We ran GGA-PBEsol on trigonal GaAlN2 [P3m1, No. 156] (-0.5% [1-100] uniaxial strain) (remark: without LO-TO splitting) and found that its highest-frequency Γ mode without LO–TO splitting is 701 cm-1.

We ran RPBE on BiTlSe2 [R-3m] (remark: without LO-TO splitting) and found that its highest-frequency Γ mode without LO–TO splitting is 139 cm-1.

When trigonal InAl2Sb3 [P3m1, No. 156] (at 1.5 GPa) is calculated with MACE-MPA-0+D3(BJ) (machine-learned potential) (remark: without LO-TO splitting), the highest-frequency Γ mode without LO–TO splitting is 315 cm-1.

We ran MACE-MPA-0 (machine-learned potential) on orthorhombic Ge4SSe2Te [Pmm2, No. 25] (remark: without LO-TO splitting) and found that its highest-frequency Γ mode without LO–TO splitting is 240 cm-1.

When monoclinic VNbC [P2/m, No. 10] is calculated with PET-OMat-S (machine-learned potential) (remark: without LO-TO splitting), the highest-frequency Γ mode without LO–TO splitting is 715 cm-1.

When zinc-blende BP [F-43m] is calculated with r²SCAN (remark: without LO-TO splitting), the highest-frequency Γ mode without LO–TO splitting is 818 cm-1. Experimentally, it has a highest zone-centre phonon of 794 cm⁻¹ (zinc blende, 300 K, Raman scattering).

When rhombohedral In3GaBN5 [R3m, No. 160] is calculated with PET-OMat-S (machine-learned potential) (remark: without LO-TO splitting), the highest-frequency Γ mode without LO–TO splitting is 1150 cm-1.

We ran LDA on Al4TeSe2S [R3m] (remark: without LO-TO splitting) and found that its highest-frequency Γ mode without LO–TO splitting is 466 cm-1.